Calculated properties

1. ScGaN2 (P4/mmm): PBE shear modulus (Hill average) 133.9 GPa, Young's modulus (Hill average) 326.1 GPa, elastic constant C11 396.7 GPa, elastic constant C12 59.09 GPa, elastic constant C13 127.5 GPa, elastic constant C33 310.2 GPa
2. AuInSn2 (P4mm), +1.5% biaxial strain in the (001) plane, other dimensions held: PBEsol (remark: doubtful) energy relative to the unstrained cell 4.560 meV/atom
3. TiNbGe2 (R-3m): SevenNet-l3i5 (machine-learned potential) elastic constant C11 182.3 GPa, elastic constant C12 78.58 GPa, elastic constant C13 126.2 GPa, elastic constant C33 129.3 GPa, elastic constant C44 99.47 GPa
4. SiGe (Pmma): GFN1-xTB (tight binding) (remark: without LO-TO splitting) highest zone-center phonon 433 cm⁻¹; vs expt.: Si0.5Ge0.5 (diamond-type random alloy, Fd-3m): highest zone-centre phonon = 490 cm⁻¹ (film, 300 K, Raman scattering)
5. Cs2TaNbO6 (P4/mmm): WC calculated smallest direct gap 1.354 eV
6. In5Ga2NAs6 (R3m): PET-OMAD-S (machine-learned potential) lowest optical phonon at the zone centre (negative if imaginary) 24.73 cm⁻¹
7. BaPbZr2O6 (Cm): LDA density 7.268 g/cm³, mean distance to the nearest neighbour 2.139 Å, lattice constant a 5.904 Å, lattice constant b 5.838 Å, lattice constant c 8.259 Å, β of the conventional cell 90.12 °
8. Hf2ZrTiO8 (I-42m): PW91 calculated band gap 3.35 eV
9. CdO (Fm-3m): PW91 bulk modulus 133 GPa; vs expt.: bulk modulus = 148 GPa (monteponite, isothermal)
10. In4Al3P3As4 (R3m), -1% biaxial strain in the (0001) plane: PBEsol volume 24.3 Å³ per atom
11. W8SiCN6 (Fmm2), -3% uniaxial strain along [100], other dimensions held: PET-MAD-S 1.6 (machine-learned potential) energy relative to the unstrained cell 18.99 meV/atom, uniaxial stress, positive in tension -19.64 GPa
12. PtB2CrO6 (R-3): PBE+U lattice constant a 4.719 Å, lattice constant c 14.96 Å
13. orthorhombic ZnSiN2: r²SCAN longest distance from Si to its first shell of neighbours 1.751 Å
14. GeMnAlO4 (Pnma): r²SCAN magnetic moment 0.00 μB per atom
15. Rb2TaCl6 (Fm-3m): PET-OMat-S (machine-learned potential) lowest optical phonon at the zone centre (negative if imaginary) 24.85 cm⁻¹
16. W2S3Se, sheet: LDA (remark: doubtful) ionization energy 5.58 eV
17. Li4Tl2CSe (R-3m): rev-vdW-DF2 (remark: doubtful: it includes the strain energy of another functional's geometry) formation energy 0.04 eV per atom
18. Mg6ZnO7 (R-3m): PBE calculated band gap 3.34 eV
19. CuBiH4 (Cmmm): rSCAN density of states at the Fermi level 0.192 states/eV per atom
20. brookite TiO2, -3% uniaxial strain along [001]: PBE hole mass (harmonic mean over directions) 1.556 m_e, energy relative to the unstrained cell 6.427 meV/atom, uniaxial stress, positive in tension -6.054 GPa; vs expt.: unstrained TiO2 (anatase, I41/amd): hole mass = 0.8 m_e
21. TiTa (Cmmm), -0.5% biaxial strain in the (010) plane: EAM (force field) energy relative to the unstrained cell 0.687 meV/atom, mean in-plane stress, positive in tension -1.245 GPa
22. WReS4, sheet, +1% uniaxial strain in its plane, at right angles to a shortest lattice vector: SevenNet-0 (machine-learned potential) energy relative to the unstrained cell 0.633 meV/atom, uniaxial stress, positive in tension 0.677 N/m
23. cubic Sc2O3: PBEsol electron effective mass 1.07 electron masses
24. B1 SrSe, +2.4% uniaxial strain along [001]: PBE+D3(BJ) volume 30.4 Å³ per atom; vs expt.: unstrained SrSe (Fm-3m): volume = 30.23 Å³/atom (diffraction)
25. Na2O6IBr (Cm): MACE-MPA-0 (machine-learned potential) formation energy -0.93 eV per atom
26. cubic BaF2 (Fm-3m): PET-MAD-S 1.6 (machine-learned potential) shear modulus (Hill average) 28.36 GPa, Young's modulus (Hill average) 73.67 GPa, elastic constant C11 95.35 GPa, elastic constant C12 43.86 GPa, elastic constant C44 30.25 GPa, Poisson's ratio (Hill average) 0.299; vs expt.: shear modulus = 25.5 GPa (298 K, ultrasonic pulse superposition), Young's modulus = 65 GPa (cubic, 293 K, polycrystal average from single-crystal data), C11 = 91.99 GPa (single crystal, 298 K), C12 = 40 GPa (single crystal, 300 K, adiabatic), C44 = 25.7 GPa (at 298 K, by ultrasonic pulse superposition, on a single crystal), Poisson's ratio = 0.31 (fluorite)
27. Ge4SSe3 (Pm), +0.5% uniaxial strain along [001]: rev-vdW-DF2 lattice constant a 4.362 Å, lattice constant b 3.841 Å, lattice constant c 10.94 Å, density 5.070 g/cm³, mean distance to the nearest neighbour 2.544 Å, shortest distance from Se to its first shell of neighbours 2.586 Å
28. Al5P3As2 (I-4m2), -0.75% biaxial strain in the (110) plane: r²SCAN (remark: without LO-TO splitting) highest zone-center phonon 465 cm⁻¹
29. InAlAsSb (R3m): PBE (remark: doubtful) density of states within about 0.2 eV of the Fermi level 0.045 states/eV per atom
30. Nb3V2N5 (Amm2): PBEsol volume 9.8 Å³ per atom
31. Pb3C2Ge (P3m1), +1.5% uniaxial strain along [0001]: PBEsol density of states within about 0.2 eV of the Fermi level 0.244 states/eV per atom, energy relative to the unstrained cell 1.285 meV/atom, uniaxial stress, positive in tension 0.983 GPa
32. GeSi7 (R3), -1.5% biaxial strain in the (0001) plane, other dimensions held: r²SCAN (remark: doubtful) density of states within about 0.2 eV of the Fermi level 0.086 states/eV per atom